Computed values

With LDA, we obtain for CoCu2 (Fm-3m) a volume of 12.7 Å^3/atom.
Calculations on RbAlO2 (Fd-3m) with PW91 yield a volume of 16.8 Å^3/atom. Measurements on it find a volume of 15.47 Å³/atom (diffraction).
With PBEsol, we obtain for Hg3Pb3S3Se2Te (P31m, trigonal) a volume of 31.5 Å^3/atom.
Calculations on manganese iron bromide (MnFeBr6) (R3, rhombohedral) (+2.4% (0001) biaxial strain) with rev-vdW-DF2 yield a volume of 27.4 Å^3/atom.
With rev-vdW-DF2, we obtain for AsClGaIn (R3m, rhombohedral) a volume of 29.0 Å^3/atom.
Calculations on antifluorite magnesium plumbide with PET-OMat-S (machine-learned potential) yield a volume of 27.5 Å^3/atom. In the lab, it shows a volume of 26.38 Å³/atom (293 K, diffraction).
With SCAN, we obtain for hcp In (P63/mmc) a volume of 26.0 Å^3/atom. Experiment gives In (I4/mmm) a volume of 26.02 Å³/atom (diffraction).
With PBEsol, we obtain for the Ca-Zn-Cu compound CaZn4Cu (Cmmm, orthorhombic) (+0.75% (001) biaxial strain) a volume of 16.5 Å^3/atom.
Calculations on ordered GaSb0.5As0.5 (P-4m2, tetragonal) (-1.5% (100) biaxial strain) with MACE-MPA-0 (machine-learned potential) yield a volume of 26.2 Å^3/atom.
With PBEsol, we obtain for VNb2CN2 (Immm) (remark: doubtful) a volume of 10.2 Å^3/atom.
With PET-OMat-S (machine-learned potential), we obtain for B1 potassium iodide (external pressure of 3 GPa) a volume of 38.6 Å^3/atom. In experiments on KI (Fm-3m) at ambient pressure, the volume is 43.78 Å³/atom (diffraction).
With PBEsol, we obtain for Te (Pmc21) (remark: doubtful) a volume of 31.1 Å^3/atom. In experiments on Te (P3121), the volume is 34.00 Å³/atom (diffraction).
With PBE+D3, we obtain for zinc-blende ZnS (F-43m) (-1.5% biaxial strain in the (001) plane) a volume of 19.4 Å^3/atom. As measured, unstrained ZnS (F-43m) has a volume of 19.78 Å³/atom (diffraction).
Calculations on germanium dioxide (Pna2_1, orthorhombic) with SevenNet-0 (machine-learned potential) yield a volume of 16.3 Å^3/atom. In experiments on GeO2 (P42/mnm), the volume is 9.26 Å³/atom (diffraction).
Calculations on iron nickel boride (FeNiB2) (P2_1/m, monoclinic) (-0.8% strain applied along the [001] axis) with PBEsol yield a volume of 7.7 Å^3/atom.
Calculations on MoSi2-type AlAu2 with EAM (force field) yield a volume of 17.4 Å^3/atom.